| compound | symmetry | system | functional | remark | result | expt. |
|---|---|---|---|---|---|---|
| Ru$_{7}$Al$_{2}$ | P$\bar{3}$m1 | in the Fe$_{7}$Al$_{2}$ lattice | DFT (PBEsol) | - | lowest zone-centre optic mode frequency (negative when imaginary) 98.73 cm-1 | - |
| TiCo$_{2}$Sn | Fm$\bar{3}$m | in the HfCo$_{2}$Sn lattice | PBEsol+DMFT | - | largest persistent d-electron local moment in the paramagnet 0.670 μB; maximum instantaneous local moment of a d shell 1.602 μB; mass enhancement m*/m 2.366 | - |
| CoNiAgAl | Pmm2 | - | DFT (r2SCAN) | - | density of states within about 0.2 eV of the Fermi energy 0.536 states/eV per atom; Fermi-surface average of v$_{F}$ 4.295 10⁵ m/s; spin polarization near the Fermi level -47.84 %; maximum spin magnetic moment on a single atom 1.784 μB | - |
| NaCuC$_{2}$ | P4/mmm | uniaxial [100] strain of -0.5% | r2SCAN+D4 | - | mean atomic volume 16.7 Å^3/atom | - |
| ZnSnAsSb | Cc | - | DFT (r2SCAN) | - | mean atomic volume 28.3 Å^3/atom | - |
| Na4GaBr5 | I4/m | - | LAK | - | reciprocal of the direction-averaged inverse hole effective mass 0.657 mₑ | - |
| Zn4SSe2Te | Pmm2 | - | PET-OMAD-S (machine-learned potential) | - | Hill shear modulus 27.71 GPa; E$_{VRH}$ 72.26 GPa; ν$_{H}$ 0.304; aggregate compressional wave velocity V$_{P}$ 4.325 km/s; polycrystalline transverse sound velocity 2.296 km/s; θ$_{D}$ from the mean sound velocity 269.1 K | - |
| ScAl5N6 | P3m1 | - | LAK | doubtful: it includes the strain energy of another functional's geometry | formation energy from the elements -1.58 eV atom⁻¹ | - |
| rocksalt MgO | - | - | DFT (LDA) | - | Hill shear modulus 136.6 GPa; E$_{VRH}$ 324.3 GPa; elastic stiffness c11 327.3 GPa; elastic stiffness c12 95.61 GPa; elastic stiffness c44 152.5 GPa; ν$_{H}$ 0.187 | shear modulus = 130 GPa, Young's modulus = 320 GPa (cubic), C11 = 297.08 GPa (single crystal, 298 K), C12 = 92 GPa (cubic, single crystal, 298 K), C44 = 154.6 GPa (rock-salt, single crystal, 293 K), Poisson's ratio = 0.18 (295 K, Voigt-Reuss-Hill average of measured elastic constants) |
| Ta2Nb2AsSb3 | Pmm2 | - | hybrid DFT (HSE06) | - | computed energy gap 0.00 eV | - |
| CdZn3TeSSe2 | Amm2 | - | HISS+SOC | - | computed energy gap 1.17 eV | - |
| Zr2Hf3Ir | R-3m | - | DFT (r2SCAN) | - | mean atomic volume 21.3 Å^3/atom | - |
| Cs$_{2}$Cd$_{2}$SSe$_{2}$ | C2/m | ε$_{biax}$ = -2% in the (100) plane | evGW@r2SCAN | - | computed energy gap 3.02 eV | - |
| YCo$_{2}$Ni$_{2}$Sn | Cmmm | - | DFT (r2SCAN) | - | mean atomic volume 15.6 Å^3/atom | - |
| TlGeGaF$_{6}$ | P3 | in the TlSnGaF$_{6}$ lattice | DSH | - | computed smallest direct gap 7.773 eV | - |
| IrCu$_{3}$ | Pmm2 | - | HISS | - | density of states within about 0.2 eV of the Fermi energy 0.388 states/eV per atom | - |
| Cd$_{5}$HgSe$_{6}$ | P31m | - | hybrid DFT (HSE06) | - | computed smallest direct gap 1.274 eV | - |
| InBiO4 | P2/c | -1.5% biaxial strain in the (001) plane | DFT (LDA) | - | total energy per atom referenced to zero strain 4.485 meV atom⁻¹; average in-plane stress (tensile positive) -3.792 GPa | - |
| SrCoRuGe$_{2}$ | I$\bar{4}$m2 | - | HISS | - | lowest zone-centre optic mode frequency (negative when imaginary) 127.7 cm-1 | - |
| Li3PSe4 | I-42m | - | r2SCAN+D3(BJ) | - | static dielectric constant ε$_{0}$ 7.1 | - |
| CaSn$_{2}$ | P$\bar{3}$m1 | +4.5% strain along the [11$\bar{2}$0] axis, no transverse cell relaxation | PET-OMat-S (machine-learned potential) | without LO-TO splitting | top zone-centre optical mode 144 cm-1 | - |
| Cs$_{2}$PuCl$_{6}$ | P$\bar{3}$m1 | - | DFT (r2SCAN) | - | mean atomic volume 33.1 Å^3/atom | volume = 32.26 Å³/atom (diffraction) |
| LiLuC2O6 | R-3 | +1.6% uniaxial strain along [0001] | hybrid DFT (HSE06) | - | computed smallest direct gap 7.093 eV | - |
| TaIr$_{2}$Cu | Immm | - | hybrid DFT (HSE06) | - | mean atomic volume 14.4 Å^3/atom | - |